How well do first-principles methods describe KAlF4 (P4/mbm)?

Lattice constant c. Calculations give 6.185 Å with DFT (PBEsol). Experiment gives 6.157 Å (diffraction) and 6.157 Å (diffraction).

Lattice constant a. Calculations give 5.044 Å with DFT (PBEsol). In the lab it is 5.043 Å (diffraction).

Volume. Calculations give 13.37 Å³/atom with PET-OMat-S+D3(BJ) (machine-learned potential), 12.74 Å³/atom with r2SCAN+rVV10, 12.31 Å³/atom with DFT (LDA), 13.11 Å³/atom with DFT (PBEsol), 12.97 Å³/atom with PET-MAD-S 1.6 (machine-learned potential) and 12.97 Å³/atom with DFT (r2SCAN). In the lab it is 13.06 Å³/atom (diffraction), 13.04 Å³/atom (diffraction) and 13.05 Å³/atom (diffraction).